Simulation summary

compound & symmetry & case & theory & remark & result & experiment \\
\hline
δ-HfN & - & - & DFT (LDA) & - & N(E) within ~0.2 eV of E$_{F}$ 0.311 states/eV per atom; Fermi-surface average of v$_{F}$ 10.74 10⁵ m/s & - \\
InMn$_{2}$NaTe$_{4}$ & No. 121 & - & optB88-vdW & - & V/N 34.4 Å³/atom & - \\
ScSbSe$_{2}$Te & - & isolated sheet, +1% biaxial strain in its plane & DFT-PBE & - & average distance from each atom to its closest neighbor 2.828 Å; vertical distance between the top and bottom atoms 6.605 Å; minimum first-shell distance around Sb 2.954 Å; maximum distance from Sb to its first-shell neighbors 3.050 Å & - \\
NbSe$_{2}$ & - & isolated sheet, +0.75% biaxial strain in its plane & DFT-PBE & - & lowest Γ-point phonon frequency excluding acoustic modes (imaginary reported as negative) 122.0 cm^-1 & - \\
MgZnSi2N4 & P21 & - & DFT-PBE & - & theoretical energy band gap 3.73 eV & - \\
ZrHfO$_{4}$ & No. 115 & +2.25% shear strain between [110] and [001] & GLLB-SC & doubtful & direction-averaged hole mass m$_{h}$ (harmonic mean) 1.828 mₑ & - \\
SiO$_{2}$ & No. 152 & +3.6% biaxial strain in the (0001) plane, other dimensions held & DFT-r2SCAN & - & ε(0) 4.3 & unstrained SiO2 (quartz, P3121): static permittivity = 4.6 (at 1 kHz) \\
Zr$_{2}$SnN$_{4}$ & No. 74 & - & DFT-PBE & - & electron effective mass 0.33 mₑ & - \\
AlGa$_{3}$N$_{4}$ & No. 156 & - & HSE06@PBE & - & theoretical smallest direct gap 3.646 eV & AlGa3N4 (alloy, P63mc): band gap = 3.95 eV (film, 106 nm, 300 K, spectroscopic ellipsometry) \\
CaIn2Si2 & P4mm & +1.5% uniaxial strain along [001], other dimensions held & DFT-r2SCAN & - & N(E) within ~0.2 eV of E$_{F}$ 0.143 states/eV per atom & - \\
SnBiSbSe4 & I-4m2 & - & DFT-PBEsol & - & ΔE$_{f}$ -0.26 eV per atom & - \\
MnP & Pnma & - & LDA (VWN) & doubtful: the cells may be in different spin or electronic states, so their differences needn't come from the stated change & N(E) within ~0.2 eV of E$_{F}$ 1.067 states/eV per atom & - \\
WTaS$_{4}$ & No. 164 & - & r2SCAN+D3(BJ) & - & a 3.245 Å; c-axis length 24.60 Å; density ρ 7.297 g/cm³; average distance from each atom to its closest neighbor 2.435 Å & - \\
paraelectric NbLiO$_{3}$ & - & at 16 GPa & GLLB-SC & - & electron effective mass 0.82 mₑ & - \\
CsCl-type AlRu & - & +2.4% uniaxial strain along [001], other dimensions held & LDA+SOC & - & N(E) within ~0.2 eV of E$_{F}$ 0.820 states/eV per atom; Fermi-surface average of v$_{F}$ 5.299 10⁵ m/s & - \\
Ti2GeO6 & C2 & - & MACE-MPA-0 (machine-learned potential) & - & ΔE$_{f}$ -2.72 eV per atom & - \\